Computed values

Q: What does r2SCAN with spin–orbit coupling give for monoclinic Cd2Fr2O3 [#12]?
A: The r2SCAN gap with the coupling is 1.19 eV.

Q: What does r2SCAN shifted to the HSE06 gap give for rhombohedral NpO8Pu3Rb4 [#166]?
A: The refractive index at long wavelengths is 2.20, the electronic permittivity is 4.84, the refractive index at 589 nm is 2.64, the birefringence at long wavelengths is 0.302, the birefringence at 589 nm is 0.674 and the onset of direct absorption at 1 per μm is 1.67 eV.

Q: What does r²SCAN give for monoclinic Ba8Mg2Sr [#12]?
A: The calculated band gap is 0.0 eV.

Task: estimate the r²SCAN result for orthorhombic ScZn [#62].
Answer: volume 18 Å³ per atom
When ScZn (Pm-3m) is measured, the volume is 18.80 Å³/atom (diffraction).

Task: estimate the r²SCAN result for tetragonal La2SnY [#123].
Answer: formation energy -0.5 eV per atom

Q: What does r²SCAN give for orthorhombic Fe5Ga7Sc [#44]?
A: The nearest neighbours (Fe–Ga) is 2.48 Å, the nearest neighbours (Fe–Fe) is 2.49 Å and the nearest neighbours (Sc–Ga) is 2.78 Å.

Q: What does r²SCAN give for hexagonal CSb3Zr5 [#193]?
A: The electrons per atom (filled shells, Zr 4d) is 3.2, the band centre from the Fermi level (filled shells, Zr 4d) is -2.63 eV, the electrons per atom (filled shells, C 2p) is 3.3, the band centre from the Fermi level (filled shells, C 2p) is -3.42 eV, the electrons per atom (filled shells, Sb 5s) is 1.5 and the band centre from the Fermi level (filled shells, Sb 5s) is -10.63 eV.

Task: estimate the r²SCAN result for tetragonal V4Zn [#139].
Answer: states at the Fermi level per eV per atom of its element (V 3d) 1.03 and states at the Fermi level per eV per atom of its element (Zn 3d) 0.024